Calculated properties

r2SCAN run on ThCr2B6 in Immm finished: length of lattice vector a = 3.106 Å, b lattice parameter = 6.554 Å, lattice parameter c = 8.341 Å, calculated density = 7.841 g/cc, average distance from each atom to its closest neighbor = 1.956 Å; vs measured: a = 3.158, b = 6.591, c = 8.364 Å (X-ray diffraction, on the paper's own axes)
PBEsol run on Ca6MnN5 in P6_3/mcm, spins ferromagnetic finished: formation energy = -0.96 eV atom⁻¹
PBEsol run on Li3Hg in Fm-3m, +0.8% biaxial strain in the (110) plane finished: calculated density = 5.329 g/cc, average distance from each atom to its closest neighbor = 2.805 Å, minimum first-shell distance around Hg = 2.807 Å, maximum first-shell Hg–neighbour separation r_max = 2.832 Å, strain perpendicular to the (110) plane = -0.648 %
TPSS run on WFeCu2Sb2 in P4mm finished: max. atomic spin moment ms = 1.876 μB
PET-OMat-S (machine-learned potential) run on VNbCN in P3m1, -1.5% biaxial strain in the (11-20) plane finished: cell volume per atom = 9.8 Å3/atom
SevenNet-0 (machine-learned potential) run on K5AuCSe in R3m finished: formation energy = -0.10 eV atom⁻¹
PET-OMat-S (machine-learned potential) run on InPb in R-3m finished: shear modulus (VRH average) = 6.55 GPa, VRH Young's modulus = 18.55 GPa, elastic constant C11 = 47.41 GPa, elastic constant C12 = 37.11 GPa, elastic constant C13 = 26.16 GPa, elastic constant C33 = 57.59 GPa
PBE run on cubic PbHfO3 in Pm-3m finished: length of lattice vector a = 4.153 Å, calculated density = 10.06 g/cc, average distance from each atom to its closest neighbor = 2.248 Å
r2SCAN run on LaTaO4 in P2/c, +1% uniaxial strain along [001] finished: length of lattice vector a = 5.306 Å, b lattice parameter = 5.700 Å, lattice parameter c = 5.535 Å, calculated density = 7.671 g/cc, average distance from each atom to its closest neighbor = 2.004 Å, minimum first-shell distance around Ta = 1.867 Å
PBE run on ScNaF4 in R-3m (remark: doubtful) finished: harmonic mean of the directional hole effective masses = 2.774 mₑ
PET-OMat-S (machine-learned potential) run on NbRh3 in Pm-3m finished: formation energy = -0.51 eV atom⁻¹
rev-vdW-DF2 run on MnVN2Br2 in P-6m2, -0.75% biaxial strain in the (0001) plane finished: strain perpendicular to the (0001) plane = 0.339 %
PET-MAD-S 1.6 (machine-learned potential) run on Ni4SiGe3 in Pm, -2% biaxial strain in the (001) plane finished: elastic strain energy = 7.057 meV atom⁻¹, avg. in-plane stress (+ = tension) = -4.420 GPa
LDA run on wurtzite SiGe, at 2 GPa finished: cell volume per atom = 20.5 Å3/atom
Stillinger-Weber (force field) run on CdZn4S5 in I-4m2, +1% biaxial strain in the (110) plane finished: cell volume per atom = 20.9 Å3/atom
PET-OMat-S (machine-learned potential) run on MgCuN in F-43m (remark: without LO-TO splitting) finished: maximum zone-center phonon frequency (no LO-TO splitting) = 338 cm-1
PBEsol run on RbNiCl3 in P6_3/mmc, -2% biaxial strain in the (0001) plane finished: cell volume per atom = 23.0 Å3/atom; vs measured: unstrained RbNiCl3 (P63/mmc): volume 24.74 Å³/atom (diffraction)
PBE run on W2MoS5Se, sheet finished: calculated E_gap = 1.70 eV
PET-MAD-S 1.6 (machine-learned potential) run on MoTaN2 in P-6m2 finished: B0 = 252 GPa
PET-MAD-S 1.6 (machine-learned potential) run on Al2PAs in P-4m2 finished: cell volume per atom = 21.7 Å3/atom
PBE+D3 run on LiHgB2 in P-6m2, at 6 GPa finished: D(E) averaged from about 0.2 eV below to about 0.2 eV above EF = 0.302 states/eV per atom, mean carrier speed at the Fermi energy = 5.857 10⁵ m/s
PBE run on CdTi2GeO6 in R3 (remark: doubtful) finished: electron effective mass = 1.48 mₑ
r2SCAN0 run on RuP2 in Pnnm, on the lattice of RuAs2 finished: calculated minimum direct energy gap = 2.434 eV
PET-MAD-S 1.6 (machine-learned potential) run on Zr3TiPt4Si4 in Pm finished: B0 = 171 GPa